C10H6Cl4GaNSe2 (P-1): calculated and measured properties

Volume: calculated: r²SCAN+rVV10 14.62 Å³/atom | experiment: 15.53 Å³/atom (295 K, diffraction)